HfPb2 (space group P4/nmm), constrained to the HfSb2 lattice / LDA (VWN) / theoretical VBM–CBM gap 0.00 eV
Si6GeC5 (space group P31m), shear strain of +3% between the [1-100] and [0001] directions / r2SCAN meta-GGA / strain energy 4.212 meV per atom / τ_shear 3.821 GPa
Zr2AuB2 (space group Cmmm) / r2SCAN meta-GGA / N(E) within ~0.2 eV of EF 0.467 states/eV per atom / directionally averaged bare plasma frequency 5.384 eV / directionally averaged resistivity–mean free path product 10.66 10⁻¹⁶ Ω m²
NaRhF6 (space group R-3) / r2SCAN meta-GGA (remark: doubtful: two programs disagree under PBEsol) / cell length a 5.140 angstrom; vs experimental value: a = 5.24, c = 14.62 Å (powder XRD)